| compound | symmetry | method | remark | result | measured |
|---|---|---|---|---|---|
| ReO3-type scandium trifluoride | - | HSE06 | - | formation energy -4.20 eV/atom | formation enthalpy -380 kcal/mol (298 K) |
| α-BeCl2 | Ibam | revTPSS | it relaxed far from the starting structure | calculated band gap 6.67 eV | - |
| chalcopyrite cadmium silicon phosphide | - | BLYP | without LO-TO splitting | highest zone-center phonon 426 cm-1 | - |
| orthorhombic ruthenium sesquisilicide | - | optB86b-vdW | - | calculated least direct gap 0.54 eV | band gap 0.7 eV (orthorhombic, bulk sample, from intrinsic conduction, high-temperature resistivity) |
| ferric selenite (Fe2(SeO3)3) | P63/m | r2SCAN | - | lattice constant a 7.925 Å; lattice constant c 7.360 Å | a = 7.872, c = 7.326 Å (single crystal, single-crystal X-ray diffraction) |
| Li2ZnGe | F-43m | r2SCAN | - | lattice constant a 6.099 Å | a = 6.114 Å (diffraction) |
| phenacite (beryllium silicate) | - | PBEsol | - | static dielectric constant 6.2 | static permittivity 6.21 (phenakite) |
| orthorhombic tungsten telluride | - | r²SCAN0 | - | volume 27.6 Å³/atom | - |